First-principles data

Compound, Symmetry, Case, Method, Result, observed
C15 TaV2, "Fd-3m, #227", -, PBEsol, lattice constant a 7.050 Å; density 10.72 g/cm³; mean distance to the nearest neighbour 2.636 Å, a = 7.16 Å (diffraction)
ordered Ge0.5Si0.5C, "P-6m2, #187", -, PBE+D3(BJ), lattice constant a 3.161 Å; lattice constant c 6.671 Å; density 3.587 g/cm³; mean distance to the nearest neighbour 1.825 Å; shortest distance from Ge to its first shell of neighbours 1.825 Å; longest distance from Ge to its first shell of neighbours 1.825 Å, -
OZn, -, +1.6% isotropic strain within the (0001) plane, PBEsol, lattice constant a 3.289 Å; lattice constant c 5.140 Å; density 5.612 g/cm³; mean distance to the nearest neighbour 1.985 Å; shortest distance from O to its first shell of neighbours 1.985 Å; longest distance from O to its first shell of neighbours 1.991 Å, "unstrained OZn (P63mc): density 5.61 g/cm³ (theoretical density); unstrained OZn (wurtzite, P63mc): a = 3.249, c = 5.207 Å (300 K)"
antifluorite GeMg2, "Fm-3m, #225", -, PBEsol, lattice constant a 6.359 Å; density 3.132 g/cm³; mean distance to the nearest neighbour 2.753 Å; mean distance from Ge to its 8 nearest neighbours 2.753 Å, "a = 6.379 Å (CaF2 type, powder X-ray diffraction), density 3.09 g/cm³ (cubic)"
hcp Y, "P63/mmc, #194", -, PBEsol, lattice constant a 3.598 Å; lattice constant c 5.594 Å; density 4.707 g/cm³; mean distance to the nearest neighbour 3.484 Å; shortest distance from Y to its first shell of neighbours 3.484 Å; longest distance from Y to its first shell of neighbours 3.598 Å, "a = 3.65, c = 5.73 Å (hcp, 298 K), density 4.469 g/cm³ (α, hcp)"
rutile O2Sn, -, -1.6% isotropic strain within the (001) plane, PBEsol, lattice constant a 4.699 Å; lattice constant c 3.260 Å; density 6.954 g/cm³; mean distance to the nearest neighbour 2.038 Å; shortest distance from O to its first shell of neighbours 2.038 Å; longest distance from O to its first shell of neighbours 2.075 Å, "unstrained O2Sn (tetragonal, P42/mnm): a = 4.738, c = 3.187 Å, density 7 g/cm³"
cubic BaCl2, Fm-3m, -, PBEsol, lattice constant a 7.242 Å; density 3.641 g/cm³; mean distance to the nearest neighbour 3.136 Å; shortest distance from Cl to its first shell of neighbours 3.136 Å; longest distance from Cl to its first shell of neighbours 3.136 Å, a = 7.34 Å (fluorite); BaCl2 (Pnma): density 3.856 g/cm³ (297 K)
delta-Al3Ni2, -, -, PBEsol, lattice constant a 3.998 Å; lattice constant c 4.874 Å; density 4.882 g/cm³; mean distance to the nearest neighbour 2.420 Å, "a = 4.036, c = 4.901 Å (hexagonal), density 4.76 g/cm³ (hexagonal)"
AsB2Sb, "R3m, #160", -, PBEsol, lattice constant a 3.540 Å; lattice constant c 17.37 Å; density 5.768 g/cm³; mean distance to the nearest neighbour 2.113 Å; shortest distance from B to its first shell of neighbours 2.052 Å; longest distance from B to its first shell of neighbours 2.270 Å, -
AlB2-type B2Mo, -, pressurized to 4 GPa, PBEsol, lattice constant a 3.007 Å; lattice constant c 3.264 Å; density 7.639 g/cm³; mean distance to the nearest neighbour 1.952 Å; shortest distance from Mo to its first shell of neighbours 2.383 Å; longest distance from Mo to its first shell of neighbours 2.383 Å, "B2Mo (AlB2 type, P6/mmm) at ambient pressure: a = 3.05, c = 3.113 Å; B2Mo (C32, P6/mmm) at ambient pressure: density 7.9 g/cm³"
CuRuTi2, "P4mm, #99", -, r2SCAN, lattice constant a 3.163 Å; lattice constant c 5.753 Å; density 7.511 g/cm³; mean distance to the nearest neighbour 2.575 Å, -
cubic CTi, -, -, PBEsol, lattice constant a 4.295 Å; density 5.021 g/cm³; mean distance to the nearest neighbour 2.147 Å, "a = 4.32 Å, density 4.938 g/cm³ (cubic)"